{"formula": "CdZnTi₂O₆", "sg": "R3", "case": "+1% biaxial strain in the (0001) plane", "xc": "DFT (PBEsol)", "lattice constant a [angstrom]": 5.212, "unit-cell edge length c [angstrom]": 14.09, "D_calc [g/cm3]": 5.553, "mean nearest-neighbour distance [angstrom]": 1.935, "shortest bond length from Zn to its first coordination sphere [angstrom]": 2.043, "longest Zn bond length in the first coordination shell [angstrom]": 2.251}
{"formula": "Li", "sg": "Fm3̄m", "xc": "DFT (PBEsol)", "lattice constant a [angstrom]": 4.325, "D_calc [g/cm3]": 0.570, "mean nearest-neighbour distance [angstrom]": 3.058, "shortest Li nearest-neighbor distance [angstrom]": 3.058, "experiment": "a = 4.41 Å (A1, produced by deformation at low temperature), density 0.5445 g/cm³ (ccp, 78 K)"}
{"formula": "Th2Zn17-type Sm₂Fe₁₅Ga₂", "xc": "DFT (PBE)", "lattice constant a [angstrom]": 8.444, "unit-cell edge length c [angstrom]": 12.53}
{"formula": "Na4Mg2SeS3", "sg": "Fmm2", "case": "+4.5% uniaxial strain along [010]", "xc": "DFT (PBEsol)", "lattice constant a [angstrom]": 8.722, "b-axis length [angstrom]": 9.270, "unit-cell edge length c [angstrom]": 12.73, "D_calc [g/cm3]": 2.037, "mean nearest-neighbour distance [angstrom]": 2.636, "shortest bond length from Mg to its first coordination sphere [angstrom]": 2.539}
{"formula": "Mg₃ZnO₄", "sg": "Pm3̄m", "xc": "DFT (PBE)", "lattice constant a [angstrom]": 4.273, "D_calc [g/cm3]": 4.306, "mean nearest-neighbour distance [angstrom]": 2.136, "shortest bond length from O to its first coordination sphere [angstrom]": 2.136, "longest O bond length in the first coordination shell [angstrom]": 2.136}
{"formula": "Nb₂CuAl", "sg": "Pmmm", "xc": "r2SCAN meta-GGA", "lattice constant a [angstrom]": 2.830, "b-axis length [angstrom]": 4.017, "unit-cell edge length c [angstrom]": 5.538, "D_calc [g/cm3]": 7.287, "mean nearest-neighbour distance [angstrom]": 2.747, "shortest bond length from Al to its first coordination sphere [angstrom]": 2.769}
{"formula": "xanthoconite Ag₃AsS₃", "xc": "r2SCAN meta-GGA", "lattice constant a [angstrom]": 12.00, "b-axis length [angstrom]": 6.367, "unit-cell edge length c [angstrom]": 16.96, "D_calc [g/cm3]": 5.401, "mean nearest-neighbour distance [angstrom]": 2.361, "lattice parameter β (conventional cell) [degrees]": 110.1, "experiment": "a = 12.02, b = 6.262, c = 17.08 Å (structure refinement, on the paper's own axes), density 5.5 g/cm³ (xanthoconite)"}
{"formula": "CaCo₂CO", "sg": "Fmmm", "case": "at 8 GPa", "xc": "DFT (PBE)", "lattice constant a [angstrom]": 6.951, "b-axis length [angstrom]": 8.570, "unit-cell edge length c [angstrom]": 8.719, "D_calc [g/cm3]": 4.756, "mean nearest-neighbour distance [angstrom]": 1.968, "shortest bond length from Ca to its first coordination sphere [angstrom]": 2.853}
{"formula": "MgCuPCl", "sg": "Pmm2", "case": "-1.5% uniaxial strain along [100]", "xc": "DFT (PBE)", "lattice constant a [angstrom]": 3.444, "b-axis length [angstrom]": 4.262, "unit-cell edge length c [angstrom]": 6.148, "D_calc [g/cm3]": 2.839, "mean nearest-neighbour distance [angstrom]": 2.323, "shortest bond length from P to its first coordination sphere [angstrom]": 2.204}
{"formula": "Ge₂Sb₂Se₂Te₃", "sg": "Cm", "case": "-1.2% biaxial strain in the (001) plane", "xc": "DFT (PBEsol)", "lattice constant a [angstrom]": 12.91, "b-axis length [angstrom]": 5.768, "unit-cell edge length c [angstrom]": 9.211, "D_calc [g/cm3]": 6.248, "mean nearest-neighbour distance [angstrom]": 2.734, "shortest bond length from Sb to its first coordination sphere [angstrom]": 2.822}
{"formula": "In₅AlN₆", "sg": "Cm", "case": "+0.75% uniaxial strain along [100]", "xc": "DFT (PBEsol)", "lattice constant a [angstrom]": 12.84, "b-axis length [angstrom]": 3.449, "unit-cell edge length c [angstrom]": 8.193, "D_calc [g/cm3]": 6.490, "mean nearest-neighbour distance [angstrom]": 2.065, "shortest bond length from N to its first coordination sphere [angstrom]": 1.898}
{"formula": "CoGa₂O₄", "sg": "Fd3̄m", "xc": "PBE+U", "lattice constant a [angstrom]": 8.462, "experiment": "a = 8.307 Å (partly inverse spinel, inversion parameter 0.45)"}
{"formula": "SrPbGe₂O₆", "sg": "P4/mmm", "case": "+1.5% uniaxial strain along [001]", "xc": "DFT (PBEsol)", "lattice constant a [angstrom]": 5.379, "unit-cell edge length c [angstrom]": 3.882, "D_calc [g/cm3]": 7.926, "mean nearest-neighbour distance [angstrom]": 2.067, "shortest bond length from Sr to its first coordination sphere [angstrom]": 2.689, "longest Sr bond length in the first coordination shell [angstrom]": 2.697}
{"formula": "MgCd₂CoO₄", "sg": "Cm", "case": "-4.5% uniaxial strain along [001]", "xc": "DFT (PBEsol)", "lattice constant a [angstrom]": 5.953, "b-axis length [angstrom]": 3.438, "unit-cell edge length c [angstrom]": 10.64, "D_calc [g/cm3]": 5.673, "mean nearest-neighbour distance [angstrom]": 2.012, "shortest bond length from Cd to its first coordination sphere [angstrom]": 2.136}
{"formula": "SrCu₂As₂", "sg": "P3̄m1", "xc": "r2SCAN meta-GGA", "lattice constant a [angstrom]": 4.055, "unit-cell edge length c [angstrom]": 7.242, "D_calc [g/cm3]": 5.870, "mean nearest-neighbour distance [angstrom]": 2.536}
{"formula": "awaruite (FeNi₃)", "case": "+0.5% uniaxial strain along [111]", "xc": "DFT (PBEsol)", "lattice constant a [angstrom]": 3.491, "D_calc [g/cm3]": 9.055, "mean nearest-neighbour distance [angstrom]": 2.463, "shortest bond length from Ni to its first coordination sphere [angstrom]": 2.463, "longest Ni bond length in the first coordination shell [angstrom]": 2.473, "average transverse strain [%]": -0.112, "experiment": "unstrained FeNi3 (Cu3Au (L1_2) type, Pm-3m): a = 3.552 Å (ordered state)"}